Computed values

- hexagonal close-packed osmium: LAK average volume per atom 14 A^3/atom; vs measured: volume = 13.98 Å³/atom (diffraction)
- Cu₆SeS₅ in #156, +3% shear strain between [0001] and [1-100]: WC D(E) averaged from about 0.4 eV below to about 0.4 eV above E_F 0.311 states/eV per atom
- MgBaTe₂O₇ in #40, +3% uniaxial strain along [100], other dimensions held: HSE06@PBE calculated bandgap 3.6 eV
- zincblende SnGe: LDA D(E) averaged from about 0.2 eV below to about 0.2 eV above E_F 0.044 states/eV per atom
- titanium dioxide in #137: GW (G0W0 from PBE) calculated bandgap 3.9 eV; vs measured: TiO2 (anatase, I41/amd): band gap = 3.2 eV
- ZrTiMoN3 in P3m1: PBE formation enthalpy -1.2 eV atom⁻¹
- SnNbO₄ in #65: PBEsol maximum first-shell bond length around niobium 2.068 Å
- wurtzite indium nitride in #186, +1% biaxial strain in the (0001) plane: PBEsol average volume per atom 16 A^3/atom; vs measured: unstrained InN (P63mc): volume = 15.39 Å³/atom (diffraction)